C49 zirconium disilicide
functional: DFT-PBEsol
average volume per atom: 16.3 Å^3/atom
lab value: volume 16.71 Å³/atom (diffraction)

lead(II,IV) oxide (Pb₃O₄) (P4₂/mbc)
functional: DFT-PBEsol
average volume per atom: 18.7 Å^3/atom
lab value: volume 18.20 Å³/atom (293 K, diffraction)

monticellite (CaMgSiO4) (Pnma)
functional: RPBE
average volume per atom: 13.0 Å^3/atom
lab value: volume 12.24 Å³/atom (diffraction)

AlInP₂ (I4̄2d)
functional: DFT-PBEsol
average volume per atom: 22.7 Å^3/atom

CdSe₄SnTl₂ (I4̄2m)
functional: revPBE
average volume per atom: 31.7 Å^3/atom

tetragonal Br₅CsPb₂
functional: HSE06+D3
average volume per atom: 32.6 Å^3/atom

monoclinic CDP (P2₁/m)
functional: vdW-DF2
average volume per atom: 15.2 Å^3/atom
lab value: volume 14.67 Å³/atom (diffraction)

neodymium ditelluride (NdTe₂) (P4/nmm)
functional: BLYP
average volume per atom: 33.4 Å^3/atom
lab value: volume 29.30 Å³/atom (diffraction)

La2MgTiO6 (P21/c)
functional: DFT-PBEsol
average volume per atom: 12.1 Å^3/atom
lab value: volume 12.10 Å³/atom (diffraction)

Pd2ZrSn (Fm-3m)
functional: r2SCAN+D3
average volume per atom: 17.6 Å^3/atom

Ba₂InSbSe₅ (Cmc2₁)
functional: r2SCAN+rVV10
average volume per atom: 29.9 Å^3/atom
lab value: volume 29.56 Å³/atom (153 K, diffraction)

Ag₂Cs₂S₄Ti (P4₂/mcm)
functional: r2SCAN0
average volume per atom: 28.2 Å^3/atom
lab value: volume 27.35 Å³/atom (153 K, diffraction)